formula & symmetry & case & method & remark & result & observed \\
\hline
α-scandium & - & - & DFT (PBE) & - & density of states within about 0.2 eV of the Fermi level 2.019 states/eV per atom & - \\
CuCo (11$\bar{2}$0) surface & P$\bar{6}$m2 & 6.1 Å film & DFT (PBE) & doubtful & spin polarisation near the Fermi level -71.40 % & - \\
K2TaNbO6 & Fm-3m & - & DFT-LDA & doubtful: it includes the strain energy of another functional's geometry & energy of mixing from KTaO3 and KNbO3 in the Pm-3m structure -1.924 meV/atom & - \\
alpha-PbO2-type tin dioxide (100) surface & - & 7.2 Å film & DFT (PBE) & - & electron affinity 6.7 eV & SnO2 (P42/mnm): electron affinity 4.9 eV \\
rutile hafnium oxide (001) surface & - & 4.8 Å film & DFT-LDA & - & mean distance to the nearest neighbour 1.972 Å; distance between the film's outermost nuclei 3.043 Å; shortest distance between two atoms 1.953 Å & - \\
NiMgO$_{2}$ & R$\bar{3}$m & neutral Ni-site vacancy, 28-atom cell & DFT (PBE) & - & mean outward shift of the defect site's first shell of neighbours 0.143 Å; largest shift of a host atom 0.163 Å & - \\
TaVO5 & P21/m & - & PET-MAD-S 1.6 (machine-learned potential) & - & volume 13 Å³/atom & TaVO5 (Pnma): volume 16.19 Å³/atom (diffraction) \\
Ni$_{2}$MgO$_{4}$ & I4$_{1}$/a & - & r²SCAN0 & - & net moment 0.3 μB/atom & - \\
ScSbSe2Te & R3m & sheet, 3 layers & PBE+D3(BJ) & - & cleavage energy 0.8 J/m2 & - \\
Si3H & - & sheet & PBE0@PBE & - & ionization energy 5.5 eV & - \\
IrSrP & P2$_{1}$3 & neutral P-site vacancy, 24-atom cell, from the pure elements & PET-MAD-S 1.6 (machine-learned potential) & - & defect formation energy 4.5 eV & - \\
ordered Hf$_{0.5}$Zr$_{0.5}$O$_{2}$ & P$\bar{4}$m2 & Si dopant on a Hf site, 1 in 4 & HSE06@PBE & - & computed widest gap near the Fermi level 5.735 eV; computed gap between filled and empty levels 5.735 eV & - \\
ordered PbS$_{0.5}$Se$_{0.5}$ & P3m1 & - & PBE+rVV10L & - & hole mass (harmonic mean over directions) 0.245 m_e & - \\
W3Mo2Si10 & C2/m & (001) surface, 14.8 Å film & r2SCAN meta-GGA & - & density of states within about 0.2 eV of the Fermi level 0.351 states/eV per atom & - \\
L12 PtPd$_{3}$ & - & - & PET-OMAD-S (machine-learned potential) & - & volume 15 Å³/atom & - \\
ordered Sn$_{0.5}$Ge$_{0.5}$ & P3m1 & P dopant on a Ge site (site 2 of 3), 1 in 12 & DFT-LDA & - & substitution energy 0.4 eV & - \\
NbMoSe2Te2 & P-6m2 & Sb substituting for Nb, 1 in 4 & r²SCAN+rVV10 & doubtful & density of states within about 0.4 eV of the Fermi level 0.297 states/eV per atom & - \\
chromium tantalate (100) surface & Cmmm & 13.0 Å film & DFT (PBE) & - & work function 5.0 eV & - \\
double perovskite RuCoLa$_{2}$O$_{6}$ (010) surface & - & 8.6 Å film & DFT (PBE) & doubtful: differences from other cells or methods may come from unequal k-meshes, smearings or other settings & largest spin moment on one atom 2.358 μB & - \\
Cu$_{3}$In$_{2}$ScO$_{6}$ (010) surface & C2/m & 14.8 Å film & r²SCAN+D3(BJ)-ATM & - & computed smallest direct gap 0.842 eV & - \\
Cu$_{2}$Ni$_{2}$N & P4/mmm & Al dopant on a Cu site, 8.33% Al & r2SCAN meta-GGA & doubtful & density of states within about 0.4 eV of the Fermi level 0.515 states/eV per atom & - \\
γ-sodium ferrite & - & - & PBE0 & - & computed widest gap near the Fermi level 5.307 eV; computed gap between filled and empty levels 5.307 eV; largest spin moment on one atom 3.983 μB & NaFeO2 (β, Pna21): ordered moment 4.2 μB (for Fe, 290 K) \\
C49 titanium disilicide (001) surface & Cmcm & 3.6 Å film & DFT (PBE) & - & surface energy 1.8 J/m2 & - \\
Ga2Al2SiO8 & Cm & Zn substituting for Al (6-fold site), 1 in 4 & DFT (PBE) & - & lattice constant a 12.41 Å; lattice constant b 2.956 Å; lattice constant c 9.365 Å; mean distance from the doped site to its 6 nearest neighbours 2.087 Å; change in volume per atom 2.823 % & - \\
Sr2Cu6P5 & I4/mmm & (101) surface, 4.1 Å film & DFT (PBE) & - & work function 3.6 eV & - \\
CdZnO2 & P3m1 & Cu substituting for Zn, 1 in 9 & r2SCAN meta-GGA & - & net spin moment of the cell 1.01 μB; largest spin moment on one atom 0.647 μB & - \\
Mn$_{2}$Na$_{14}$O$_{9}$ & P$\bar{3}$ & neutral O-site vacancy (site 2 of 3), 25-atom cell, from the pure elements & DFT (PBEsol) & - & defect formation energy 4.6 eV & - \\
4H-Cu & P63/mmc & (0001) surface, 10.4 Å film & DFT (PBEsol) & - & mean distance to the nearest neighbour 2.511 Å; distance between the film's outermost nuclei 8.197 Å; shortest distance between two atoms 2.510 Å & - \\
Al$_{4}$GaP$_{2}$Sb$_{3}$ & Cm & Ge dopant on a P site (site 1 of 2), 1 in 6 & DFT (PBEsol) & - & lattice constant a 7.167 Å; lattice constant b 4.159 Å; lattice constant c 17.30 Å; mean distance from the doped site to its 4 nearest neighbours 2.484 Å; change in volume per atom 0.460 % & - \\
Ge$_{3}$Sb$_{6}$SeS$_{2}$Te$_{9}$ & - & freestanding sheet & HSE06 hybrid DFT & - & computed band gap 0.4 eV & - \\
PbSiCS & R3m & - & revPBE+D3(BJ)+SOC & - & volume 21 Å³/atom & - \\
WGeSi & I4mm & - & DFT (PBEsol) & - & lattice constant a 3.256 Å; lattice constant c 8.006 Å & - \\